Simulation summary

chromium oxide bromide (Pmmn)
functional: DFT-LDA
volume per atom: 16 Å³ per atom
expt.: volume = 17.40 Å³/atom (diffraction)

Sb3AlGa2P2As4 (Cm)
functional: rev-vdW-DF2
volume per atom: 24 Å³ per atom

CaCu5-type LaNi5 (P6/mmm)
functional: DFT (PBEsol)
volume per atom: 14 Å³ per atom
expt.: volume = 14.42 Å³/atom (diffraction)

zinc-blende gallium monoarsenide (F$\bar{4}$3m)
functional: bond-order (force field)
volume per atom: 23 Å³ per atom
expt.: volume = 22.59 Å³/atom (diffraction)

SnSi$_{4}$C$_{5}$ (I$\bar{4}$m2)
functional: PET-OMat-S (machine-learned potential)
volume per atom: 12 Å³ per atom

Sc$_{2}$Cd$_{2}$InGaC$_{4}$ (I$\bar{4}$2m)
functional: MACE-MPA-0 (machine-learned potential)
volume per atom: 17 Å³ per atom

CuAg$_{3}$O$_{2}$ (R$\bar{3}$m)
functional: DFT (PBE)
volume per atom: 17 Å³ per atom

hafnium titanate (Pmc2$_{1}$)
functional: DFT (PBEsol)
volume per atom: 18 Å³ per atom